First-principles data

compound; space group; system; theory; average volume per atom [Å³/atom]; experimental value
InGaP2; P3m1; -; PW91; 23.7; -
ZrInN2; P4/mmm; 1 + 1 superlattice; LDA; 12.3; -
InAlP2; P-4m2; -1.2% [100] uniaxial strain; PBE; 23.3; -
HfSiC2; P3m1; +2% [1-100] uniaxial strain; PBEsol; 13.1; -
wurtzite InN; -; -; AM05; 15.9; volume 15.39 Å³/atom (diffraction)
PdAuGaSb; P3m1; -; PBE; 20.5; -
MgCu2-type ZrZn2; -; -; r2SCAN; 16.5; volume 16.86 Å³/atom (diffraction)
RuOsAl2; P4/mmm; -; PBEsol; 13.3; -
InGa2AlAs4; I-42m; -; PBEsol; 24.0; -
RuAl; R-3m; -; PBEsol; 13.2; RuAl (Pm-3m): volume 13.39 Å³/atom (diffraction)
Ca3PCl3; Pm-3m; -; SCAN; 26.0; volume 26.22 Å³/atom (diffraction)
B2NP; P-4m2; -; PET-OMAD-S (machine-learned potential); 8.7; -
Hf2TaC2N; P3m1; -; PBEsol; 11.6; -
WC-type TaN; -; +3% [0001] uniaxial strain; PBEsol; 10.8; unstrained TaN (P-6m2): volume 10.78 Å³/atom (diffraction)
BeZnSeTe; P3m1; -1% (0001) biaxial strain; PET-OMat-S+D3(BJ) (machine-learned potential); 21.8; -
Pb2SnS2Se; I4/mmm; -; PBEsol; 25.8; -